DFT results

* α-quartz germanium(IV) oxide in P3<sub>2</sub>21: GLLB-SC calculated band gap 6.28 eV [experiment: band gap = 6.6 eV (hexagonal, quartz type)]
* trigonal trimagnesium diantimonide (Mg<sub>3</sub>Sb<sub>2</sub>) in P-3m1, at 2 gigapascals: revTPSS volume 25.1 Å³ per atom [experiment: Mg3Sb2 (P-3m1) at ambient pressure: volume = 26.18 Å³/atom (diffraction)]
* antifluorite dilithium sulfide: GW (G0W0 from PBE) calculated band gap 5.00 eV
* hexagonal InMg<sub>3</sub> in P6<sub>3</sub>/mmc: GGA-PBEsol density of states within about 0.4 eV of the Fermi level 0.417 states/eV per atom, shear modulus (Hill average) 13.71 GPa, Young's modulus (Hill average) 37.15 GPa, elastic constant C11 66.36 GPa, elastic constant C12 32.73 GPa, elastic constant C13 31.06 GPa
* tetragonal dipotassium tetrabromopalladate (K<sub>2</sub>PdBr<sub>4</sub>) in P4/mmm, uniaxial [001] strain of +3%, laterally clamped: GGA-PBEsol (remark: doubtful) hole mass (harmonic mean over directions) 3.587 m_e
* tetragonal ordered Sn<sub>0.5</sub>Si<sub>0.5</sub>O<sub>2</sub> in I-4: GGA-PBE (remark: doubtful: it includes the strain energy of another functional's geometry) energy of formation -1.99 eV per atom
* c-boron monoarsenide, under biaxial strain of +1.5% in the (001) plane: PBE0@PBE calculated smallest direct gap 4.477 eV [experiment: unstrained BAs (F-43m): smallest direct gap = 4.12 eV (298 K, ellipsometry)]
* orthorhombic boron nitride (BN) in Fmm2: HSE calculated band gap 4.67 eV [experiment: BN (hexagonal, P63/mmc): band gap = 6.0 eV]
* tetragonal NaSn in P4/mmm, lattice parameters set to NaBi values: WC (remark: doubtful: the k-mesh, or the interpolation on it, may be too coarse) density of states within about 0.2 eV of the Fermi level 0.500 states/eV per atom
* trigonal AlP<sub>2</sub>Sc in P3m1: PET-MAD-S 1.6 (machine-learned potential) lowest optical phonon at the zone centre (negative if imaginary) 75.52 cm⁻¹, mean lattice thermal conductivity at 300 K 13.13 W/(m K), lattice thermal conductivity across the c axis at 300 K 15.21 W/(m K), lattice thermal conductivity along the c axis at 300 K 8.961 W/(m K), mean lattice thermal conductivity at 300 K with a single isotope of each element 13.13 W/(m K)
* YScInN3 in P3m1: GGA-PBEsol static permittivity 45.9
* hexagonal AlBaGe in P-6m2: PBE+D3(BJ) elastic constant C13 20.94 GPa, elastic constant C33 71.21 GPa, elastic constant C44 36.21 GPa, Poisson's ratio (Hill average) 0.187, longitudinal speed of sound in a polycrystal 4.497 km/s, transverse speed of sound in a polycrystal 2.792 km/s
* TiSiC2 in P3m1, +2.25% uniaxial strain along [11-20], other dimensions held: DFT-LDA (remark: doubtful: the k-points may have missed a band edge, or a crossing of bands) mean electron mass 0.31 electron masses
* HfTiWC2 in R3m, on the lattice of HfVWC2: GGA-PBEsol density of states within about 0.2 eV of the Fermi level 0.356 states/eV per atom
* inverse perovskite InNSc<sub>3</sub>: GGA-PBE density of states within about 0.2 eV of the Fermi level 0.494 states/eV per atom
* wurtzite AlN in P63mc, -1.2% uniaxial strain along [1-100]: GGA-PBEsol lattice constant a 3.090 Å, lattice constant c 5.000 Å, density 3.267 g/cm³, mean distance to the nearest neighbour 1.885 Å, shortest distance from Al to its first shell of neighbours 1.885 Å, longest distance from Al to its first shell of neighbours 1.903 Å [experiment: unstrained AlN (hexagonal, P63mc): a = 3.11, c = 4.979 Å, density = 3.26 g/cm³ (theoretical)]
* tetragonal ordered Sc<sub>0.5</sub>Al<sub>0.5</sub>N in P4/nmm: GGA-PBEsol calculated smallest direct gap 0.148 eV
* cubic LuPd<sub>2</sub>Sn in Fm-3m: GGA-PBEsol elastic constant C44 48.68 GPa, Poisson's ratio (Hill average) 0.389, longitudinal speed of sound in a polycrystal 3.892 km/s, transverse speed of sound in a polycrystal 1.659 km/s, elastic Debye temperature 212.4 K [experiment: Debye temperature = 246 K (cubic L21 Heusler, ceramic, calorimetric, relaxation calorimetry)]
* tetragonal ordered ZnS<sub>0.5</sub>Se<sub>0.5</sub> in P-4m2, under biaxial strain of -3% in the (001) plane: GGA-PBEsol volume 20.2 Å³ per atom
* antifluorite dimagnesium silicide, -0.8% uniaxial strain parallel to [111]: PBEsol on HSE06 bands+SOC electron mobility at 300 K (mean over directions) 513.5 cm²/(V s), electron mobility at 300 K (along the stress) 411.9 cm²/(V s), electron mobility at 300 K (across the stress, on average) 564.2 cm²/(V s), hole mobility at 300 K (mean over directions) 185.1 cm²/(V s), hole mobility at 300 K (along the stress) 346.4 cm²/(V s), hole mobility at 300 K (across the stress, on average) 104.5 cm²/(V s) [experiment: unstrained Mg2Si (Fm-3m): electron mobility = 405 cm²/(V s) (300 K, Hall mobility); unstrained Mg2Si (antifluorite, Fm-3m): hole mobility = 70 cm²/(V s) (298 K)]
* tetragonal silver aluminum ditelluride (AgAlTe<sub>2</sub>) in I-42d: GGA-PBEsol calculated band gap 1.10 eV [experiment: band gap = 2.3 eV]
* antifluorite dilithium telluride: GGA-PBEsol lowest optical phonon at the zone centre (negative if imaginary) 260.8 cm⁻¹, mean lattice thermal conductivity at 300 K 8.534 W/(m K), mean lattice thermal conductivity at 300 K with a single isotope of each element 9.253 W/(m K)
* cubic dipotassium monosulfide (K<sub>2</sub>S) in Fm-3m, +1% uniaxial strain parallel to [111]: GGA-PBEsol lowest optical phonon at the zone centre (negative if imaginary) 125.9 cm⁻¹, mean lattice thermal conductivity at 300 K 3.543 W/(m K), lattice thermal conductivity across the c axis at 300 K 3.585 W/(m K), lattice thermal conductivity along the c axis at 300 K 3.458 W/(m K), mean lattice thermal conductivity at 300 K with a single isotope of each element 3.566 W/(m K)
* wurtzite boron monophosphide: GFN1-xTB (tight binding) (remark: without LO-TO splitting) top optical phonon 789 cm⁻¹ [experiment: BP (zinc blende, F-43m): highest zone-centre phonon = 794 cm⁻¹ (300 K, Raman scattering)]
* LiMgPdSn in F-43m: GGA-PBEsol elastic constant C44 69.85 GPa, Poisson's ratio (Hill average) 0.286, longitudinal speed of sound in a polycrystal 4.658 km/s, transverse speed of sound in a polycrystal 2.549 km/s, elastic Debye temperature 331.8 K
* zinc telluride (ZnTe): GW (G0W0 from PBE) calculated smallest direct gap 2.281 eV [experiment: band gap = 2.26 eV]
* rhombohedral CaTl in R-3m: optB88-vdW calculated band gap 0.00 eV
* B1 sodium bromide, under biaxial strain of -1% in the (110) plane: GW (G0W0 from PBE) calculated band gap 6.62 eV [experiment: unstrained NaBr (NaCl structure, Fm-3m): band gap = 7.5 eV (approximate value)]
* D022 VAl3 in I4/mmm: GGA-PBE (remark: doubtful) density of states within about 0.2 eV of the Fermi level 0.206 states/eV per atom
* tetragonal CoRuSi<sub>2</sub> in P4/mmm: GGA-PBEsol volume 11.4 Å³ per atom
* Al2PAs in P-4m2: PET-OMAD-S (machine-learned potential) elastic constant C44 50.86 GPa, Poisson's ratio (Hill average) 0.279, Vickers hardness (empirical estimate) 5.869 GPa, longitudinal speed of sound in a polycrystal 6.430 km/s, transverse speed of sound in a polycrystal 3.559 km/s, elastic Debye temperature 423.7 K
* Heusler MgNi<sub>2</sub>Sn: GGA-PBEsol lattice constant a 6.092 Å, density 7.648 g/cm³, mean distance to the nearest neighbour 2.638 Å [experiment: a = 6.109 Å (Cu2AlMn type (L21))]